First-principles data

Within PET-MAD-S 1.6+D3(BJ) (machine-learned potential), HfSSe (space group C2/m) is found to have an E_f of -1.72 eV atom⁻¹.

ordered Ga₀.₅Al₀.₅Sb (space group Cm) was studied in r2SCAN (remark: doubtful: it includes the strain energy of another functional's geometry), where its E_f equals -0.24 eV atom⁻¹.

Within SevenNet-0 (machine-learned potential), α-CdSO4 (space group Pmn21) is found to have an E_f of -1.40 eV atom⁻¹. As measured, it has a formation enthalpy of -933.2 kJ/mol (powder, standard thermochemical table).

Within PBEsol, ordered Si₀.₇₅Ge₀.₂₅O₂ (space group P3) is found to have an E_f of -2.45 eV atom⁻¹.

Within PBE, Ge₃Si₂Sn (space group Imm2) (remark: doubtful: it includes the strain energy of another functional's geometry) is found to have an E_f of 0.07 eV atom⁻¹.

Nb2AsP (space group Pc) was studied in PBEsol (remark: doubtful: it includes the strain energy of another functional's geometry), where its E_f equals -0.89 eV atom⁻¹.

ordered PbSe₀.₅Te₀.₅ (space group R3̄m) was studied in r2SCAN (remark: doubtful: it includes the strain energy of another functional's geometry), where its E_f equals -0.58 eV atom⁻¹.

Within PBE+D3(BJ), chalcopyrite magnesium germanium phosphide (remark: doubtful: it includes the strain energy of another functional's geometry) is found to have an E_f of -0.29 eV atom⁻¹.

A nanosheet of BiS₃Sb₃Te₃ (space group Cm) (1 layer) was studied in rev-vdW-DF2, where its E_f equals -0.22 eV atom⁻¹.

MnP-type rhodium germanide was studied in AM05 (remark: doubtful: it includes the strain energy of another functional's geometry), where its E_f equals -0.52 eV atom⁻¹. Measurements on it find a formation enthalpy of -110 kJ/mol, or -0.59 eV per atom (by direct synthesis calorimetry).

BiSb3Se2Te4 (space group Cm) was studied in PET-MAD-S 1.6+D3(BJ) (machine-learned potential), where its E_f equals -0.25 eV atom⁻¹.

Li₃NbS₄ (space group P4̄3m) was studied in PBE, where its E_f equals -1.15 eV atom⁻¹.